monoclinic Co6InGa3Al2 (Cm, no. 8); SevenNet-l3i5 (machine-learned potential); G_VRH 57.18 GPa; E_Hill 154.6 GPa; isotropic Poisson ratio (VRH) 0.351; speed of sound (longitudinal, polycrystalline) 5.537 km s⁻¹; aggregate shear-wave velocity VS 2.650 km s⁻¹; θD^el 383.0 K
tetragonal Cs2ScCl5 (P4/mmm, no. 123); PET-OMAD-S (machine-learned potential); G_VRH 7.09 GPa; E_Hill 17.74 GPa; elastic stiffness constant C11 19.38 GPa; elastic stiffness constant C12 1.84 GPa; elastic stiffness constant C13 6.41 GPa; elastic stiffness constant C33 52.96 GPa
cubic MoNi7 (Fm-3m, no. 225); EAM (force field); G_VRH 69.88 GPa; E_Hill 183.9 GPa; elastic stiffness constant C11 205.8 GPa; elastic stiffness constant C12 147.2 GPa; elastic stiffness constant C44 123.3 GPa; isotropic Poisson ratio (VRH) 0.316
Sc2MnCuC (P4/mmm); PET-OMat-S (machine-learned potential) (remark: not the ground state); G_VRH 67.82 GPa; E_Hill 168.2 GPa; elastic stiffness constant C11 238.5 GPa; elastic stiffness constant C12 31.39 GPa; elastic stiffness constant C13 32.88 GPa; elastic stiffness constant C33 305.7 GPa
cubic TlHgF3 (Pm-3m, no. 221); DFT (PBEsol); G_VRH 11.16 GPa; E_Hill 31.61 GPa; elastic stiffness constant C11 103.8 GPa; elastic stiffness constant C12 42.27 GPa; elastic stiffness constant C44 4.74 GPa
Cd6S5Se (R3m); PET-OMAD-S (machine-learned potential); G_VRH 16.18 GPa; E_Hill 44.44 GPa; elastic stiffness constant C11 82.38 GPa; elastic stiffness constant C12 50.61 GPa; elastic stiffness constant C13 42.60 GPa; elastic stiffness constant C33 91.68 GPa
trigonal Ge2SnS2Te (P-3m1, no. 164); PET-OMAD-S (machine-learned potential); G_VRH 33.35 GPa; E_Hill 84.44 GPa; elastic stiffness constant C11 102.2 GPa; elastic stiffness constant C12 29.41 GPa; elastic stiffness constant C13 47.56 GPa; elastic stiffness constant C33 87.88 GPa
rhombohedral BeHg3S2Te2 (R3m, no. 160); SG4; G_VRH 15.04 GPa; E_Hill 41.16 GPa; elastic stiffness constant C11 73.39 GPa; elastic stiffness constant C12 37.36 GPa; elastic stiffness constant C13 38.07 GPa; elastic stiffness constant C33 100.7 GPa
rhombohedral TlInMnSnI6 (R3, no. 146); PET-OMat-S (machine-learned potential); G_VRH 5.81 GPa; E_Hill 15.64 GPa; elastic stiffness constant C11 23.57 GPa; elastic stiffness constant C12 14.05 GPa; elastic stiffness constant C13 12.84 GPa; elastic stiffness constant C33 25.70 GPa
cubic Zr3TiN (Pm-3m, no. 221); MACE-MPA-0 (machine-learned potential); G_VRH 55.57 GPa; E_Hill 145.0 GPa; elastic stiffness constant C11 189.3 GPa; elastic stiffness constant C12 90.86 GPa; elastic stiffness constant C44 60.25 GPa; isotropic Poisson ratio (VRH) 0.305
MnNi5 (C2/m); MACE-MPA-0 (machine-learned potential); G_VRH 88.53 GPa; E_Hill 227.8 GPa; isotropic Poisson ratio (VRH) 0.286; speed of sound (longitudinal, polycrystalline) 5.877 km s⁻¹; aggregate shear-wave velocity VS 3.215 km s⁻¹; θD^el 476.2 K
SiGe2 (C2221); DFT (r2SCAN); G_VRH 60.70 GPa; E_Hill 141.5 GPa; isotropic Poisson ratio (VRH) 0.166; hardness (Vickers, empirical estimate) 9.165 GPa; speed of sound (longitudinal, polycrystalline) 5.609 km s⁻¹
monoclinic Sr2CaO2I2 (C2/m, no. 12); DFT (r2SCAN); G_VRH 14.61 GPa; E_Hill 37.93 GPa; isotropic Poisson ratio (VRH) 0.298; speed of sound (longitudinal, polycrystalline) 3.401 km s⁻¹; aggregate shear-wave velocity VS 1.825 km s⁻¹
monoclinic ordered AlSe0.5S0.5 (P2/m, no. 10); DFT (PBEsol); G_VRH 13.55 GPa; E_Hill 35.28 GPa; isotropic Poisson ratio (VRH) 0.302; speed of sound (longitudinal, polycrystalline) 4.137 km s⁻¹; aggregate shear-wave velocity VS 2.201 km s⁻¹
rhombohedral KZnN3O6 (R3, no. 146); SevenNet-l3i5 (machine-learned potential); G_VRH 11.18 GPa; E_Hill 29.15 GPa; elastic stiffness constant C11 40.39 GPa; elastic stiffness constant C12 14.98 GPa; elastic stiffness constant C13 17.61 GPa; elastic stiffness constant C33 42.13 GPa
SmSeF (P4/nmm); SevenNet-l3i5 (machine-learned potential); G_VRH 41.18 GPa; E_Hill 107.9 GPa; elastic stiffness constant C11 152.2 GPa; elastic stiffness constant C12 76.68 GPa; elastic stiffness constant C13 71.02 GPa; elastic stiffness constant C33 118.5 GPa
monoclinic RhAg3Cu4 (P2/m, no. 10); SevenNet-0 (machine-learned potential); G_VRH 32.64 GPa; E_Hill 89.81 GPa; isotropic Poisson ratio (VRH) 0.376; speed of sound (longitudinal, polycrystalline) 4.124 km s⁻¹; aggregate shear-wave velocity VS 1.839 km s⁻¹; θD^el 252.5 K
hexagonal ZrMn6GaPb5 (P-6m2, no. 187); SevenNet-l3i5 (machine-learned potential) (remark: not the ground state); G_VRH 34.12 GPa; E_Hill 87.52 GPa; elastic stiffness constant C11 122.7 GPa; elastic stiffness constant C12 47.32 GPa; elastic stiffness constant C13 27.59 GPa; elastic stiffness constant C33 153.8 GPa
wurtzite mercury telluride, on the lattice of CdTe; Stillinger-Weber (force field); G_VRH 14.42 GPa; E_Hill 38.74 GPa; elastic stiffness constant C11 61.57 GPa; elastic stiffness constant C12 32.59 GPa; elastic stiffness constant C13 29.55 GPa; elastic stiffness constant C33 64.62 GPa; vs observed: unstrained HgTe (F-43m): shear modulus = 14.7 GPa, Young's modulus = 39.4 GPa (290 K, Hill average from single-crystal stiffnesses)
MgCdS2 (P-3m1); DFT (PBEsol); G_VRH 28.18 GPa; E_Hill 75.61 GPa; elastic stiffness constant C11 123.0 GPa; elastic stiffness constant C12 59.53 GPa; elastic stiffness constant C13 47.19 GPa
tetragonal IrCu2Ni (I4/mmm, no. 139); PET-OMat-S (machine-learned potential); G_VRH 59.13 GPa; E_Hill 160.8 GPa; elastic stiffness constant C11 233.5 GPa; elastic stiffness constant C12 180.3 GPa; elastic stiffness constant C13 165.5 GPa; elastic stiffness constant C33 234.6 GPa
rhombohedral RaSnF6 (R-3, no. 148); PET-MAD-S 1.6+D3(BJ) (machine-learned potential); G_VRH 21.93 GPa; E_Hill 56.75 GPa; elastic stiffness constant C11 87.57 GPa; elastic stiffness constant C12 26.57 GPa; elastic stiffness constant C13 18.81 GPa; elastic stiffness constant C33 109.8 GPa
Fe7SnAl4 (P-3m1); SevenNet-l3i5 (machine-learned potential); G_VRH 45.91 GPa; E_Hill 125.5 GPa; elastic stiffness constant C11 270.1 GPa; elastic stiffness constant C12 113.8 GPa; elastic stiffness constant C13 99.59 GPa; elastic stiffness constant C33 244.4 GPa
RhAg2Cu2Al5 (Cm); PET-OMat-S (machine-learned potential); G_VRH 45.65 GPa; E_Hill 119.2 GPa; isotropic Poisson ratio (VRH) 0.306; speed of sound (longitudinal, polycrystalline) 5.160 km s⁻¹; aggregate shear-wave velocity VS 2.729 km s⁻¹; θD^el 362.5 K
tetragonal YScZn6 (P4/mmm, no. 123); PET-MAD-S 1.6 (machine-learned potential); G_VRH 30.42 GPa; E_Hill 80.06 GPa; elastic stiffness constant C11 99.57 GPa; elastic stiffness constant C12 54.99 GPa; elastic stiffness constant C13 61.67 GPa; elastic stiffness constant C33 96.08 GPa
tetragonal Zr3NbCN3 (P4/mmm, no. 123); MACE-MPA-0 (machine-learned potential); G_VRH 140.1 GPa; E_Hill 358.4 GPa; elastic stiffness constant C11 526.7 GPa; elastic stiffness constant C12 143.1 GPa; elastic stiffness constant C13 137.7 GPa; elastic stiffness constant C33 548.9 GPa
monoclinic Ca2Pb3O8 (C2/m, no. 12); SevenNet-l3i5 (machine-learned potential); G_VRH 32.16 GPa; E_Hill 85.72 GPa; isotropic Poisson ratio (VRH) 0.333; speed of sound (longitudinal, polycrystalline) 4.382 km s⁻¹; aggregate shear-wave velocity VS 2.194 km s⁻¹; θD^el 291.6 K
rhombohedral Pb2Hf7O16 (R-3, no. 148); SevenNet-0 (machine-learned potential); G_VRH 64.55 GPa; E_Hill 173.0 GPa; elastic stiffness constant C11 253.6 GPa; elastic stiffness constant C12 152.6 GPa; elastic stiffness constant C13 125.4 GPa; elastic stiffness constant C33 307.5 GPa
monoclinic GdNbS4 (C2/c, no. 15); SevenNet-l3i5 (machine-learned potential); G_VRH 25.61 GPa; E_Hill 68.08 GPa; isotropic Poisson ratio (VRH) 0.329; speed of sound (longitudinal, polycrystalline) 4.636 km s⁻¹; aggregate shear-wave velocity VS 2.341 km s⁻¹; θD^el 277.2 K
orthorhombic Sc4S (Cmce, no. 64); SevenNet-0 (machine-learned potential); G_VRH 25.80 GPa; E_Hill 69.19 GPa; isotropic Poisson ratio (VRH) 0.341; speed of sound (longitudinal, polycrystalline) 5.880 km s⁻¹; aggregate shear-wave velocity VS 2.887 km s⁻¹; θD^el 340.7 K
rhombohedral Ga5N2PAs2 (R3m, no. 160); MACE-MPA-0 (machine-learned potential); G_VRH 35.21 GPa; E_Hill 92.60 GPa; elastic stiffness constant C11 122.6 GPa; elastic stiffness constant C12 57.04 GPa; elastic stiffness constant C13 55.86 GPa; elastic stiffness constant C33 177.4 GPa
cubic Pt3ZrO (Pm-3m, no. 221); DFT (PBEsol); G_VRH 27.41 GPa; E_Hill 78.67 GPa; elastic stiffness constant C11 358.0 GPa; elastic stiffness constant C12 123.4 GPa; elastic stiffness constant C44 3.53 GPa; isotropic Poisson ratio (VRH) 0.435